Simulation summary

At the GFN1-xTB (tight binding) level, wurtzite gallium mononitride [P63mc] (-1% uniaxial strain along [1-100]) shows an average volume per atom of 13 A^3/atom. Measurements on unstrained GaN (P63mc) find a volume of 11.52 Å³/atom (diffraction).
According to GGA-PBE, Pr2Cr12Ni9C6 [Fm-3m] has an average volume per atom of 11 A^3/atom.
At the MACE-MPA-0 (machine-learned potential) level, ordered RbCl0.6Br0.4 [Immm] (+1% biaxial strain in the (001) plane) shows a strain-induced change in total energy of 0.501 meV per atom and a mean in-plane normal stress in the tension-positive convention of 0.204 GPa.
According to DFT-LDA, Pb2CGe [P3m1] has a D(E) averaged from about 0.2 eV below to about 0.2 eV above EF of 0.314 states/eV per atom.
At the revPBE level, AlBNP [Cm] (+0.5% uniaxial strain along [001]) shows an average volume per atom of 12 A^3/atom.
According to GGA-PBEsol, La2MnTiO6 [P4/mmm] (remark: doubtful) has a magnetic moment per atom of 0.3 μB/atom.
At the GGA-PBE level, ordered W0.5Mo0.5Al5 [P312] (at 4 GPa) shows a unit cell dimension a of 4.858 Å, a c-axis lattice parameter of 8.801 Å, a ρ of 5.073 g/cm^3, a ⟨dNN⟩ of 2.727 Å, a distance from tungsten to the closest atom in its first coordination shell of 2.730 Å and a d_max from W to its first coordination shell of 2.805 Å.
At the GGA-PBEsol level, ordered In0.8Al0.2P [R3m] shows a ρ of 4.373 g/cm^3, a ⟨dNN⟩ of 2.486 Å, a unit cell dimension a of 4.098 Å, a c-axis lattice parameter of 50.22 Å and a ⟨d⟩ from the P site to its 4 NNs of 2.511 Å.
According to Stillinger-Weber (force field), CdZn4SSe4 [R3m] (+1.5% uniaxial strain along [0001]) has a strain-induced change in total energy of 1.453 meV per atom and an axial stress under uniaxial loading (tensile positive) of 1.374 GPa.
At the r2SCAN meta-GGA level, SnGe3 [P-4m2] (+2% biaxial strain in the (110) plane) shows a D(E) averaged from about 0.2 eV below to about 0.2 eV above EF of 0.036 states/eV per atom, a strain-induced change in total energy of 6.852 meV per atom and a mean in-plane normal stress in the tension-positive convention of 2.101 GPa.
At the GGA-PBEsol level, Al [Fm-3m] shows a D(E) averaged from about 0.2 eV below to about 0.2 eV above EF of 0.391 states/eV per atom, a Fermi-surface average of vF of 14.95 10⁵ m/s, an isotropic shear modulus μ (Hill approximation) of 34.67 GPa, a Young's modulus (Voigt–Reuss–Hill average) of 91.31 GPa, a C11 of 122.0 GPa and a C12 of 63.48 GPa. Experimentally, Al (Fm-3m) has a shear modulus of 26.1 GPa (293 K), a Young's modulus of 70 GPa (thin rod), a C11 of 108 GPa (fcc, single crystal, 298 K) and a C12 of 61.3 GPa (cubic, single crystal, 298 K).
According to PET-OMat-S (machine-learned potential), ordered Ta0.5Nb0.5P [P-6m2] has an average volume per atom of 16 A^3/atom.
According to GGA-PBE, Mg9TmCo2 [P6/mmm] has an E_form of 0.1 eV per atom.
At the GGA-PBEsol level, InAl4N5 [R3m] shows an εs of 9.
According to rSCAN, rhombohedral perovskite caesium germanium chloride (+0.75% uniaxial strain along [1-100]) has an average volume per atom of 32 A^3/atom.
According to GGA-PBEsol, ordered In0.5Sc0.5N [Cm] has an average volume per atom of 15 A^3/atom.
At the WC level, rock-salt SnTe [Fm-3m] shows an average volume per atom of 32 A^3/atom. Experimentally, it has a volume of 31.55 Å³/atom (diffraction).
According to GGA-PBE, HfWVC3 [P-3m1] (at 10 GPa) has a relative volume change of -3.128 %.
According to GGA-PBEsol, Hf2N2O [Cmc21] has a ρ of 6.704 g/cm^3, a ⟨dNN⟩ of 1.973 Å, a unit cell dimension a of 10.88 Å, a lattice parameter b of 6.300 Å, a c-axis lattice parameter of 5.798 Å and a ⟨d⟩ from the Hf site to its 4 NNs of 2.012 Å.
According to DFT-LDA, Al3PAs2 [C222] has a harmonic mean of the directional hole effective masses of 0.251 m₀.
At the MACE-MPA-0 (machine-learned potential) level, CoNi3SiPb3 [Pm] (remark: doubtful: it relaxed to a cell whose proportions differ from the given one's by over 8%) shows an average volume per atom of 18 A^3/atom.
According to GLLB-SC, Li8PbO6 [R-3] (+6.75% shear strain between [1-100] and [0001]) has a conduction-band effective mass of 0.86 m₀.
At the MS2 level, SnCoO2 [Pmmm] (remark: doubtful) shows a D(E) averaged from about 0.4 eV below to about 0.4 eV above EF of 0.468 states/eV per atom.
At the PBE+D3(BJ) level, β-trisilicon tetranitride [P63/m] (started as P63) shows a ΔE (vs. P63/m phase) of 0.00 meV per atom.
At the DFT-LDA level, Ge2Ga2O5 [P-3m1] (at 1.5 GPa) shows an average volume per atom of 11 A^3/atom.
According to DFT-LDA, WMoN2 [P3m1] (+0.5% biaxial strain in the (0001) plane) has a calculated electronic band gap of 0.0 eV.
At the DFT-LDA level, HfSiN2O [Cc] (on the lattice of GeSiN2O) shows a ⟨dNN⟩ of 1.703 Å and a ⟨d⟩ from the Hf site to its 4 NNs of 1.994 Å.
At the GW (G₀W₀@PBE) level, ordered AlAs0.5Sb0.5 [P-4m2] shows a calculated electronic band gap of 1.4 eV.
At the GGA-PBE level, Cs4P3Br3 [Cm] shows an E_form of -1.0 eV per atom.
According to GGA-PBEsol, ordered Sn0.2Si0.8C [I-4m2] has a C33 of 339.0 GPa, a C44 of 193.0 GPa, a νH of 0.194, a Vickers hardness HV from an empirical formula of 23.38 GPa, a polycrystalline longitudinal elastic wave velocity vl of 9.777 km s⁻¹ and an isotropic aggregate VS of 6.025 km s⁻¹.
At the GGA-PBE level, ordered Si0.5Ge0.5 [P-6m2] (-1.5% biaxial strain in the (10-10) plane) (remark: without LO-TO splitting) shows a top zone-centre optical mode of 471 cm⁻¹. Measurements on Si0.5Ge0.5 (diamond-type random alloy, Fd-3m) find a highest zone-centre phonon of 490 cm⁻¹ (film, 300 K, Raman scattering).
At the PBE+D3(BJ) level, In4Ga4SSe7 [Pm] (+2.4% uniaxial strain along [010]) (remark: doubtful: the gap is so narrow that the bands may be inverted) shows a conduction-band effective mass of 0.08 m₀.